Simulation summary

CdSe (P4_2/mnm) by Stillinger-Weber (force field) -> cell volume per atom 30.1 Å³/atom [experiment: CdSe (P63mc): volume = 28.05 Å³/atom (diffraction)]
NiPt (R-3m), (10-10) plane strained biaxially by +2.25% by EAM (force field) -> energy relative to the unstrained structure 10.01 meV atom⁻¹, mean biaxial stress (tension positive) 5.529 GPa
K2SrSnTe4 (I-42m) by GLLB-SC -> calculated direct band gap 1.976 eV
Mg3Sc4Zr (P4/mmm) by r2SCAN meta-GGA -> intrinsic resistivity at 300 K 51.6 μΩ-cm
BaZnOSe (Cmcm), on the lattice of BaZnOS by DSH -> calculated energy gap 3.47 eV
MgPt2Al (P4/mmm) by r2SCAN meta-GGA -> ΔH_f -1.03 eV atom⁻¹
L12 FePd3 (Pm-3m) by DFT (PBEsol) -> cell volume per atom 14.0 Å³/atom
KHBr2 (R-3m), [1-100] axis strained by -3.6%, remaining dimensions unchanged by HSE06 hybrid DFT -> calculated direct band gap 5.664 eV, energy relative to the unstrained structure 1.652 meV atom⁻¹, stress along the uniaxial loading direction (positive for tension) -0.396 GPa
LiC2O2 (C2/m), +2% biaxial strain in the (010) plane, other dimensions held by DFT (PBEsol) -> energy relative to the unstrained structure 2.989 meV atom⁻¹, mean biaxial stress (tension positive) 2.061 GPa
Ag2Al2SSe3 (C2) by r2SCAN meta-GGA -> shortest S–neighbor distance in the first coordination shell 2.271 Å, longest S–X distance (X = first-shell neighbor) 2.544 Å
TiNbVN3 (Cm) by PBEsol+DMFT -> max. long-lived d moment (PM state) 0.302 μB, highest instantaneous on-site magnetic moment of the d electrons 1.707 μB, quasiparticle mass enhancement 1.282
Ba4Pd4TeSe3 (Imm2) by DFT (PBEsol) -> cell volume per atom 25.5 Å³/atom
orthorhombic perovskite LaYO3, 3 GPa by r2SCAN meta-GGA -> calculated direct band gap 5.028 eV
CaTa2O6 (C2/m) by r2SCAN meta-GGA (remark: doubtful) -> hole eff. mass (directional harmonic avg.) 1.421 m_e
RbNaPtC2 (P3m1) by DFT (PBEsol) (remark: without LO-TO splitting) -> ω_max(Γ) 1793 cm^-1
double perovskite Sr2AlTaO6 (Fm-3m) by LMBJ -> calculated energy gap 5.00 eV